{"formula": "Ce2GaSb4As", "sg": "I4mm", "case": "-2.4% (001) biaxial strain", "xc": "r2SCAN", "strain along the (001) plane normal [%]": 3.394}
{"formula": "trigonal magnesium antimonide", "xc": "PBE", "polycrystalline shear modulus in the Voigt-Reuss-Hill approximation [GPa]": 16.45, "VRH-averaged elastic modulus E [GPa]": 43.67, "C11 [GPa]": 71.86, "C12 [GPa]": 37.30, "C13 [GPa]": 20.69, "experiment": "shear modulus 15.7 GPa (resonant ultrasound spectroscopy), Young's modulus 41 GPa (approximate value)"}
{"formula": "In3Ag5O4", "sg": "C2/m", "case": "under an applied pressure of 2 GPa", "xc": "PBE", "average volume per atom [Å³/atom]": 19.5}
{"formula": "MoCr3O8", "sg": "P2/m", "case": "-2.4% [001] uniaxial strain, lateral dimensions fixed", "xc": "PBE", "density of states N(E) averaged over approximately EF ± 0.4 eV [states/eV per atom]": 0.318, "spin polarisation in the vicinity of the Fermi level [%]": 63.26, "largest on-site spin moment [μ_B]": 2.474}
{"formula": "La4S5O", "sg": "Cm", "case": "-2.4% biaxial strain in the (001) plane", "xc": "HSE06@PBE", "computed Eg [eV]": 3.21}
{"formula": "GdCoAgB2", "sg": "I-4m2", "xc": "PBEsol", "magnetic moment per atom [μB per atom]": 1.55}
{"formula": "AgCuAl2", "sg": "Imm2", "xc": "PET-OMat-S (machine-learned potential)", "lowest ω_opt(Γ) (< 0 if imaginary) [1/cm]": 89.92}
{"formula": "vacancy-ordered double perovskite cesium tin(IV) iodide", "case": "uniaxially strained by +2% along [001]", "xc": "r2SCAN", "average volume per atom [Å³/atom]": 46.4, "experiment": "unstrained Cs2SnI6 (Fm-3m): volume 43.67 Å³/atom (293 K, diffraction)"}